Calculated properties

HSE03 gives intermetallic TiZnMg2 [No. 123] a volume of 18.0 Å^3/atom.
TPSS gives B8 AlAs (-2% uniaxial strain along [0001]) a volume of 18.2 Å^3/atom. In the lab, unstrained AlAs (F-43m) shows a volume of 22.67 Å³/atom (diffraction).
r²SCAN predicts that perovskite MgGeO3 [Pnma] has a volume of 9.2 Å^3/atom. Experimentally, MgGeO3 (C2/c) has a volume of 10.88 Å³/atom (293 K, diffraction).
GGA-PBEsol gives MgGeIn2Sb2O8 [Cm] a volume of 14.9 Å^3/atom.
BEEF-vdW gives MgZr4N5 [Immm] a volume of 11.9 Å^3/atom.
WC gives Rb2LiCrI6 (rubidium lithium chromium iodide) [No. 164] (-2.25% biaxial strain in the (0001) plane) a volume of 36.0 Å^3/atom.
rVV10 predicts that V5CrFe4 [P4/mmm] (remark: doubtful) has a volume of 12.1 Å^3/atom.
GGA-PBEsol predicts that UNi2P2 (uranium nickel phosphide) [No. 139] (+0.75% uniaxial strain along [110]) has a volume of 13.6 Å^3/atom.
GGA-PBEsol gives cubic perovskite CaVO3 a volume of 10.7 Å^3/atom.
GGA-PBEsol gives CaLaY2Te4 (calcium lanthanum yttrium telluride) [No. 10] a volume of 29.8 Å^3/atom.
HSE predicts that Zr6RuO (zirconium ruthenium oxide) [No. 2] has a volume of 19.0 Å^3/atom.
HSE gives LaInHgTe3 [Cmcm] a volume of 34.9 Å^3/atom.
r²SCAN predicts that YbCo2O4 (ytterbium cobalt oxide) [No. 10] has a volume of 11.6 Å^3/atom.
HSEsol predicts that intermetallic MoMn2Al5 [No. 139] (remark: doubtful) has a volume of 14.4 Å^3/atom.
r²SCAN gives intermetallic NbIrCo2 [No. 38] (-1% uniaxial strain along [010]) a volume of 12.9 Å^3/atom.
vdW-DF3-opt2 predicts that TiTa3B4 (titanium tantalum boride) [No. 25] has a volume of 11.0 Å^3/atom.